{"formula": "Ge1 O6 Pb1 Si1", "sg": "No. 3", "xc": "SCAN", "calculated minimum direct energy gap [eV]": 1.975}
{"formula": "cubic PbTiO3", "sg": "Pm-3m", "case": "started as Pmmm", "xc": "PBEsol", "calculated minimum direct energy gap [eV]": 1.606}
{"formula": "magnesium zinc oxide (MgZn5O6)", "sg": "No. 146", "case": "under biaxial strain of +2% in the (0001) plane, other dimensions fixed", "xc": "rigid-ion Morse (force field)", "E_strained − E_unstrained [meV per atom]": 9.439, "average in-plane stress (tensile positive) [GPa]": 6.129}
{"formula": "Cl1 Co1 Mg1 P1", "sg": "No. 119", "xc": "PBE", "remark": "not the ground state", "ρ_calc [g/cm³]": 3.430, "mean NN distance [Å]": 2.403, "cell length a [Å]": 4.893, "c-axis lattice parameter [Å]": 12.11, "mean bond length between the Co site and its 5 nearest neighbours [Å]": 2.504}
{"formula": "strontium titanium lead oxide (Sr2TiPbO6)", "sg": "No. 225", "case": "in the Ba2TiPbO6 lattice", "xc": "PBE", "lowest Γ-point phonon frequency excluding acoustic modes (imaginary reported as negative) [cm^-1]": -156.3}
{"formula": "BaHfS3 (barium hafnium sulfide)", "sg": "No. 99", "xc": "MACE-MPA-0 (machine-learned potential)", "volume per atom [Å3/atom]": 24.9}
{"formula": "Fe2PtPdNi8 intermetallic", "sg": "No. 6", "xc": "EAM (force field)", "volume per atom [Å3/atom]": 11.5}
{"formula": "ZrTiO4", "sg": "P-4m2", "experiment": "ZrTiO4 (alloy, Pbcn): band gap = 3.65 eV (diffuse reflectance at room temperature)", "xc": "PBEsol", "calculated electronic band gap [eV]": 2.37}
{"formula": "C1 N1 V2", "sg": "No. 123", "case": "-1.6% equibiaxial strain in (110)", "xc": "PBE+D2", "volume per atom [Å3/atom]": 8.5}
{"formula": "ordered Hf0.5Zr0.5O2", "sg": "No. 115", "case": "-0.75% equibiaxial strain in (001)", "xc": "PBE", "E_strained − E_unstrained [meV per atom]": 2.257, "average in-plane stress (tensile positive) [GPa]": -4.313}
{"formula": "sodium tantalum niobium oxide (Na2TaNbO6)", "sg": "No. 146", "xc": "PBE", "electron effective mass m* [m_e]": 2.96}
{"formula": "ordered Sc0.5Ga0.5N", "sg": "No. 156", "case": "in the AlGaN2 lattice", "xc": "WC", "calculated minimum direct energy gap [eV]": 3.138}